First-principles data

Al4Ge2NiY2 (I4/mmm, tetragonal), ε_biax = -3.6% in the (110) plane by PBEsol+DMFT => calculated energy band gap 0.00 eV
Cl9Cs4I3Pb4 (Pm, monoclinic), ε_biax = +1% in the (100) plane by HSE06 => electron effective mass m* 0.85 m₀
Nb2MoTe6 (C2/m) by LDA (remark: doubtful: it includes the strain energy of another functional's geometry) => E_f -0.34 eV atom⁻¹
CdCu2Sc4Zn (R-3m, rhombohedral), ε_biax = +0.75% in the (0001) plane by LDA => electronic density of states near the Fermi level (within about 0.2 eV) 0.953 states/eV per atom
Ir4ReRu (P2/m, monoclinic) by r2SCAN => electronic density of states near the Fermi level (within about 0.2 eV) 0.750 states/eV per atom
B2Mn (P6/mmm, hexagonal) by MS0 => magnetic moment per atom 0.00 μ_B/atom [experiment: saturation moment per atom = 0.0833 μB (AlB2 type, bulk magnetic measurements)]
YV2O6 (C2/m) by r2SCAN => E_f -3.02 eV atom⁻¹
AgCuS (Cmcm) by r2SCAN => hole effective mass (harmonic mean over directions) 0.454 m₀
Lu2N4TaZr (P2/m, monoclinic) by SevenNet-0 (machine-learned potential) => volume 12.2 Å³ per atom
C (Fd-3m) by PBEsol => volume 5.6 Å³ per atom [experiment: volume = 5.67 Å³/atom (293 K, diffraction)]
AuRuTi4 (P4/mmm, tetragonal) by MACE-MPA-0 (machine-learned potential) (remark: without LO-TO splitting) => highest Γ-point phonon frequency 301 cm⁻¹
MoNi3 (Pmmn, orthorhombic) by r2SCAN => E_f -0.05 eV atom⁻¹
N (C222_1, orthorhombic), at p = 0.5 GPa by HSE06+D3 => calculated energy band gap 9.37 eV [experiment: N2 (Pa-3): optical gap = 8.5 eV (film, 6 K, VUV absorption)]
As2Cu2KRb3 (Pm, monoclinic) by PET-MAD-S 1.6+D3(BJ) (machine-learned potential) => bulk modulus B 24 GPa
C3Cr2Ta2Ti2 (C2/m, monoclinic), lattice fixed to that of Ti2Ta2Nb2C3 by optB86b-vdW => electronic density of states near the Fermi level (within about 0.2 eV) 0.586 states/eV per atom
Na2SSe (P6_3mc, hexagonal), ε_biax = -0.8% in the (10-10) plane by GW (G0W0 from r²SCAN) => calculated minimum vertical band gap 2.753 eV